First-principles data

Within LDA, rhombohedral CrRu2Pb in R-3m (on the lattice of CrRu2Sn) is found to have a net magnetic moment of 0.0 μB/atom.
L12 MnPt3 in Pm-3m (+1.6% biaxial strain in the (110) plane) was studied in PBEsol+SOC, where its net magnetic moment equals 1.0 μB/atom. Experimentally, unstrained MnPt3 (Pm-3m) has a saturation moment per atom of 1.01 μB.
Within HSE06, orthorhombic CoPdAgIn in Pmmm is found to have a net magnetic moment of 0.5 μB/atom.
Within PBEsol+SOC, tetragonal MnPtCu2 in I4/mmm is found to have a net magnetic moment of 1.0 μB/atom.
Within HSEsol, Ca2ScRuO6 in Fm-3m (remark: not the ground state) is found to have a net magnetic moment of 0.3 μB/atom.
Within HISS, Ba2EuCaMg2 in I4/mmm (remark: not the ground state) is found to have a net magnetic moment of 1.3 μB/atom.
Co3NiCu8 in P-3m1 was studied in PBEsol, where its net magnetic moment equals 0.4 μB/atom.
Within HSE06, rhombohedral Ti2CuAl3 in R-3m (+0.75% biaxial strain in the (11-20) plane) is found to have a net magnetic moment of 0.3 μB/atom.
cubic Ba2CrTeO6 in Fm-3m was studied in HSEsol, where its net magnetic moment equals 0.4 μB/atom.
Within PBEsol, CuAl2-type FeGe2 (-0.8% uniaxial strain along [001]) is found to have a net magnetic moment of 0.4 μB/atom.
Within r2SCAN, rhombohedral MnF3 in R-3c (on the lattice of CoF3) is found to have a net magnetic moment of 1.0 μB/atom.
tetragonal Fe2Ni3Pt in P4/mmm was studied in MS-PBEl, where its net magnetic moment equals 1.3 μB/atom.